DFT results

Cu$_3$In$_8$GaSe$_{14}$ (space group P1, #1), temperature: 300
functional: DFT-r2SCAN
lattice thermal conductivity in its best direction at 300 K by the Boltzmann equation in r2SCAN: 0.89 W/(m K)
mean lattice thermal conductivity with one isotope of each element at 300 K by the Boltzmann equation in r2SCAN: 0.83 W/(m K)
share of the heat-carrying phonons' scattering that is by four-phonon collisions at 300 K by the Boltzmann equation in r2SCAN: 20.9 %
free path beyond which half of the heat is carried at 300 K by the Boltzmann equation in r2SCAN: 87.8 nm
lattice thermal conductivity along a at 300 K by the Boltzmann equation in r2SCAN: 0.81 W/(m K)
lattice thermal conductivity along b at 300 K by the Boltzmann equation in r2SCAN: 0.87 W/(m K)

ZnGa$_2$GeN$_4$ (space group I$\bar{4}$2m, #121), temperature: 300
functional: DFT-r2SCAN
lattice thermal conductivity in its best direction at 300 K by the Boltzmann equation in r2SCAN: 88.66 W/(m K)
mean lattice thermal conductivity with one isotope of each element at 300 K by the Boltzmann equation in r2SCAN: 95.26 W/(m K)
share of the heat-carrying phonons' scattering that is by four-phonon collisions at 300 K by the Boltzmann equation in r2SCAN: 3.3 %
free path beyond which half of the heat is carried at 300 K by the Boltzmann equation in r2SCAN: 329.9 nm
lattice thermal conductivity along a at 300 K by the Boltzmann equation in r2SCAN: 84.55 W/(m K)
lattice thermal conductivity along b at 300 K by the Boltzmann equation in r2SCAN: 84.55 W/(m K)

KBaHfNbO$_6$ (space group F$\bar{4}$3m, #216), temperature: 300
functional: DFT-r2SCAN
lattice thermal conductivity in its best direction at 300 K by the Boltzmann equation in r2SCAN: 7.50 W/(m K)
mean lattice thermal conductivity with one isotope of each element at 300 K by the Boltzmann equation in r2SCAN: 7.57 W/(m K)
share of the heat-carrying phonons' scattering that is by four-phonon collisions at 300 K by the Boltzmann equation in r2SCAN: 11.0 %
free path beyond which half of the heat is carried at 300 K by the Boltzmann equation in r2SCAN: 14.7 nm
lattice thermal conductivity along a at 300 K by the Boltzmann equation in r2SCAN: 7.50 W/(m K)
lattice thermal conductivity along b at 300 K by the Boltzmann equation in r2SCAN: 7.50 W/(m K)

h-magnesium oxide (space group P6$_3$/mmc, #194), temperature: 300
functional: DFT-r2SCAN
lattice thermal conductivity in its best direction at 300 K by the Boltzmann equation in r2SCAN: 128.95 W/(m K)
mean lattice thermal conductivity with one isotope of each element at 300 K by the Boltzmann equation in r2SCAN: 88.56 W/(m K)
share of the heat-carrying phonons' scattering that is by four-phonon collisions at 300 K by the Boltzmann equation in r2SCAN: 5.6 %
free path beyond which half of the heat is carried at 300 K by the Boltzmann equation in r2SCAN: 87.9 nm
lattice thermal conductivity along a at 300 K by the Boltzmann equation in r2SCAN: 58.34 W/(m K)
lattice thermal conductivity along b at 300 K by the Boltzmann equation in r2SCAN: 58.34 W/(m K)
experiment: MgO (Fm-3m): thermal conductivity 60 W/(m K) (295 K)

YVO4 (space group I41/amd), temperature: 300
functional: DFT-r2SCAN
lattice thermal conductivity in its best direction at 300 K by the Boltzmann equation in r2SCAN: 11.40 W/(m K)
mean lattice thermal conductivity with one isotope of each element at 300 K by the Boltzmann equation in r2SCAN: 9.24 W/(m K)
share of the heat-carrying phonons' scattering that is by four-phonon collisions at 300 K by the Boltzmann equation in r2SCAN: 8.0 %
free path beyond which half of the heat is carried at 300 K by the Boltzmann equation in r2SCAN: 22.9 nm
lattice thermal conductivity along a at 300 K by the Boltzmann equation in r2SCAN: 8.14 W/(m K)
lattice thermal conductivity along b at 300 K by the Boltzmann equation in r2SCAN: 8.14 W/(m K)
experiment: thermal conductivity 8.9 W/(m K) (in the basal plane, 295 K, quasi-one-dimensional flash method)

LiBSe2 (space group P-4m2), temperature: 300, grain: 20
functional: r2SCAN+rVV10
lattice thermal conductivity in its best direction at 300 K by the Boltzmann equation in r2SCAN: 39.99 W/(m K)
mean lattice thermal conductivity with one isotope of each element at 300 K by the Boltzmann equation in r2SCAN: 35.15 W/(m K)
share of the heat-carrying phonons' scattering that is by four-phonon collisions at 300 K by the Boltzmann equation in r2SCAN: 6.0 %
free path beyond which half of the heat is carried at 300 K by the Boltzmann equation in r2SCAN: 63.6 nm
lattice thermal conductivity along a at 300 K by the Boltzmann equation in r2SCAN: 39.99 W/(m K)
lattice thermal conductivity along b at 300 K by the Boltzmann equation in r2SCAN: 39.99 W/(m K)

BePtO3 (space group R-3c), temperature: 300
functional: DFT-r2SCAN
lattice thermal conductivity in its best direction at 300 K by the Boltzmann equation in r2SCAN: 29.31 W/(m K)
mean lattice thermal conductivity with one isotope of each element at 300 K by the Boltzmann equation in r2SCAN: 25.22 W/(m K)
share of the heat-carrying phonons' scattering that is by four-phonon collisions at 300 K by the Boltzmann equation in r2SCAN: 10.6 %
free path beyond which half of the heat is carried at 300 K by the Boltzmann equation in r2SCAN: 70.1 nm
lattice thermal conductivity along a at 300 K by the Boltzmann equation in r2SCAN: 23.00 W/(m K)
lattice thermal conductivity along b at 300 K by the Boltzmann equation in r2SCAN: 23.00 W/(m K)

PbSn2GeTe4 (space group Cm)
functional: r2SCAN+rVV10
lattice thermal conductivity in its best direction at 300 K by the Boltzmann equation in r2SCAN: 1.26 W/(m K)